First-principles data

According to optB88-vdW, BiAuH4 [Cmmm] (at 4 GPa) (remark: doubtful: it relaxed to a cell whose proportions differ from the given one's by over 8%) has a D(E) averaged from about 0.2 eV below to about 0.2 eV above E_F of 0.236 states/eV per atom.

At the PBE level, SrSiSb2 [P3m1] shows a D(E) averaged from about 0.2 eV below to about 0.2 eV above E_F of 0.892 states/eV per atom and a mean Fermi velocity ⟨v_F⟩ of 2.614 10⁵ m/s.

According to PBE, NbZrPb2O6 [R3m] has a D(E) averaged from about 0.2 eV below to about 0.2 eV above E_F of 0.397 states/eV per atom.

According to PBE, Bi3Ag2 [P-3m1] has a D(E) averaged from about 0.2 eV below to about 0.2 eV above E_F of 0.439 states/eV per atom.

At the optB88-vdW level, ordered Zr0.5Ti0.5Si [Pmn2_1] (+2% biaxial strain in the (010) plane, other dimensions held) shows a D(E) averaged from about 0.2 eV below to about 0.2 eV above E_F of 0.317 states/eV per atom.

According to LDA+SOC, PtIrGeSi [Pmn21] has a D(E) averaged from about 0.2 eV below to about 0.2 eV above E_F of 0.154 states/eV per atom.

At the RPBE level, Hf3Co3Ge2Si [P-6] shows a D(E) averaged from about 0.2 eV below to about 0.2 eV above E_F of 0.604 states/eV per atom, a spin polarization around the Fermi energy of 12.36 % and a largest on-site spin moment of 0.471 μB.

According to PBE+U, FeMnO3 [R3c] (remark: doubtful) has a D(E) averaged from about 0.2 eV below to about 0.2 eV above E_F of 0.367 states/eV per atom and a spin polarization around the Fermi energy of -25.74 %.

According to PBEsol, rocksalt zirconium(III) nitride [Fm-3m] (+1% uniaxial strain along [110]) has a D(E) averaged from about 0.2 eV below to about 0.2 eV above E_F of 0.326 states/eV per atom, a mean Fermi velocity ⟨v_F⟩ of 10.30 10⁵ m/s, a ΔE vs. the undeformed cell of 1.034 meV atom⁻¹ and a tension-positive uniaxial stress of 3.246 GPa.

At the r2SCAN level, TaPb2RuO6 [Fm-3m] shows a D(E) averaged from about 0.2 eV below to about 0.2 eV above E_F of 0.312 states/eV per atom, a spin polarization around the Fermi energy of -99.74 % and a largest on-site spin moment of 0.803 μB.

According to WC, Ni2PtCo [Pmmm] has a D(E) averaged from about 0.2 eV below to about 0.2 eV above E_F of 1.240 states/eV per atom, a mean Fermi velocity ⟨v_F⟩ of 2.567 10⁵ m/s, a spin polarization around the Fermi energy of -69.51 % and a largest on-site spin moment of 1.836 μB.

According to r2SCAN, Ni5PtSi3 [Amm2] (remark: doubtful: it relaxed to a cell whose proportions differ from the given one's by over 8%) has a D(E) averaged from about 0.2 eV below to about 0.2 eV above E_F of 0.229 states/eV per atom.

According to SCAN, NbTaCN [P3m1] (+1.2% uniaxial strain along [0001]) has a D(E) averaged from about 0.2 eV below to about 0.2 eV above E_F of 0.501 states/eV per atom and a mean Fermi velocity ⟨v_F⟩ of 3.875 10⁵ m/s.

According to PBEsol, Ba2CoMoO6 [Fm-3m] (-2% biaxial strain in the (001) plane) has a D(E) averaged from about 0.2 eV below to about 0.2 eV above E_F of 0.405 states/eV per atom, a spin polarization around the Fermi energy of -96.36 %, a largest on-site spin moment of 2.543 μB, a ΔE vs. the undeformed cell of 7.385 meV atom⁻¹ and an average in-plane stress (tensile positive) of -4.632 GPa. As measured, unstrained Ba2CoMoO6 (Fm-3m) has an ordered moment of 2 μB (for Co, 4 K, neutron diffraction).

According to PBEsol, Sn4CuAu3 [P-3m1] (+2.4% uniaxial strain along [1-100], other dimensions held) has a D(E) averaged from about 0.2 eV below to about 0.2 eV above E_F of 0.351 states/eV per atom, a ΔE vs. the undeformed cell of 3.756 meV atom⁻¹ and a tension-positive uniaxial stress of 2.508 GPa.

At the PBE level, CsTiCl3 [P63/mmc] (-1.5% biaxial strain in the (0001) plane) shows a D(E) averaged from about 0.2 eV below to about 0.2 eV above E_F of 0.548 states/eV per atom, a spin polarization around the Fermi energy of 87.77 %, a ΔE vs. the undeformed cell of 1.710 meV atom⁻¹ and an average in-plane stress (tensile positive) of -0.456 GPa.